First-principles data

At the r²SCAN+rVV10 level, Ba2PdCu in No. 160 shows a ΔHf of -0.30 eV per atom.

At the DFT-r2SCAN level, Pd12Cu6Te in No. 148 shows a ΔHf of -0.11 eV per atom.

At the DFT-r2SCAN level, Ti4Ni3 in No. 148 shows a ΔHf of -0.27 eV per atom.

At the DFT-r2SCAN level, PbMnO(BO3) in No. 62 shows a ΔHf of -2.09 eV per atom.

At the DFT-HSE06 level, Ba4GaTaO8 in Cmmm shows a ΔHf of -2.79 eV per atom.

According to DFT-PBEsol, LiRuIn2 in No. 225 has a ΔHf of -0.16 eV per atom.

According to DFT-HSE06, Na3Ti2Si2O8(PO4) in No. 9 has a ΔHf of -2.74 eV per atom.

At the DFT-r2SCAN level, YZr4N4 in No. 12 shows a ΔHf of -1.74 eV per atom.

At the DFT-r2SCAN level, Gd5C2Cl9 in No. 14 shows a ΔHf of -2.15 eV per atom.

According to DFT-r2SCAN, YFe2SiC in No. 63 has a ΔHf of -0.45 eV per atom.

According to r²SCAN+rVV10, Bi2In2Te5 in No. 164 has a ΔHf of -0.31 eV per atom.

At the DFT-HSE06 level, Ho5Pt2Te2 in No. 64 shows a ΔHf of -1.36 eV per atom.

According to r²SCAN+rVV10, SrLa4Te5 in No. 87 has a ΔHf of -1.86 eV per atom.

According to DFT-r2SCAN, GaAlAsP in No. 160 has a ΔHf of -0.57 eV per atom.

According to DFT-r2SCAN, Fe5Al4 in No. 139 has a ΔHf of -0.17 eV per atom.

According to DFT-r2SCAN, MgPt5Si in No. 123 has a ΔHf of -0.70 eV per atom.

At the DFT (LDA) level, Cr3Si-type triniobium aluminide shows a ΔHf of -0.18 eV per atom. Measurements on it find a formation enthalpy of -77 kJ/mol, or -0.2 eV/atom (powder, 298 K, Knudsen effusion vapour pressure).

According to r²SCAN+rVV10, Li2SrBi2 in No. 129 has a ΔHf of -0.77 eV per atom.

According to DFT-PBEsol, NbVInC in No. 186 has a ΔHf of -0.45 eV per atom.

According to r²SCAN+rVV10, Zn2VO4 in No. 91 has a ΔHf of -2.09 eV per atom.

According to DFT-r2SCAN, Ga4As3P in No. 215 has a ΔHf of -0.47 eV per atom.

According to DFT-r2SCAN, Ti6MoCo5 in No. 71 has a ΔHf of -0.35 eV per atom.

At the DFT-PBEsol level, Sc4CP2 in No. 55 shows a ΔHf of -1.13 eV per atom.

According to DFT-r2SCAN, HgIn4P4S in No. 82 has a ΔHf of -0.34 eV per atom.